DFT results

FeTlO3 in R-3, +1.5% shear strain between [1-100] and [11-20] by LDA -> magnetization M 0.00 μ_B/atom
RhRuZr6 in I4/mmm, #139 by r2SCAN+rVV10 -> electronic DOS in a window of about ±0.2 eV centered on the Fermi energy 0.907 states/eV per atom
ordered LaCoZn0.5Cd0.5 in P-3m1, #164 by r2SCAN (remark: doubtful: a missing or small moment may come from starting with too little spin, or none) -> electronic DOS in a window of about ±0.4 eV centered on the Fermi energy 0.959 states/eV per atom
Ni7PdPt4 in P-1, #2 by PBEsol -> unit-cell edge length a 5.162 Å, lattice constant b 5.763 Å, c-axis length 5.843 Å, theoretical density 14.42 g cm⁻³, average nearest-neighbor distance ⟨d_NN⟩ 2.539 Å
FeTl2BiO6 in P1, #1, parallel magnetic moments by PBEsol -> maximum local spin moment 3.645 μB
C5H13N3O3 in P-1, #2 by HSE06+D3(BJ) -> V/N 9.0 Å³/atom; vs experiment: volume = 9.02 Å³/atom (120 K, diffraction)
Pb7S3Se3Te in R3m, +2% biaxial strain in the (0001) plane by r2SCAN -> unit-cell edge length a 4.430 Å, c-axis length 72.85 Å, theoretical density 7.691 g cm⁻³, average nearest-neighbor distance ⟨d_NN⟩ 3.069 Å, smallest first-neighbour distance of tellurium 3.236 Å, distance from tellurium to the furthest atom in its first coordination sphere 3.236 Å
SrCo3B in Imma by r2SCAN -> theoretical density 6.114 g cm⁻³, average nearest-neighbor distance ⟨d_NN⟩ 2.247 Å, unit-cell edge length a 5.038 Å, lattice constant b 7.901 Å, c-axis length 7.512 Å, mean Co-site bond distance (CN = 2) 2.086 Å
ZnAl2B6 in P6/mmm, P6/mmm order with 42% unlike pairs by PBEsol -> electronic DOS in a window of about ±0.4 eV centered on the Fermi energy 0.115 states/eV per atom, energy per atom referenced to the P6/mmm-ordered phase with 50% unlike pairs -1.673 meV atom⁻¹
Ni3Cr in Pmmm, #47, biaxially strained by +1% in the (001) plane by PBEsol (remark: doubtful: the cells may be in different spin or electronic states, so their differences needn't come from the stated change) -> electronic DOS in a window of about ±0.2 eV centered on the Fermi energy 1.314 states/eV per atom
SnBa6O8 in Fm-3m, #225, biaxially strained by +1.5% in the (001) plane by PBEsol (remark: doubtful: two programs disagree under PBEsol) -> energy relative to the unstrained structure 4.064 meV atom⁻¹
AgNiPd6 in P4/mmm, #123, uniaxial strain ε = +1% along [001] by EAM (force field) -> energy relative to the unstrained structure 0.350 meV atom⁻¹, uniaxial tensile stress (negative in compression) 0.772 GPa